DFT results

delta-CsSnI₃ by vdW-DF2 -> lattice constant a 10.802 Å, lattice constant b 4.942 Å, lattice constant c 18.257 Å [experimental value: a = 10.35, b = 4.763, c = 17.684 Å (300 K, X-ray diffraction, on the paper's own axes)]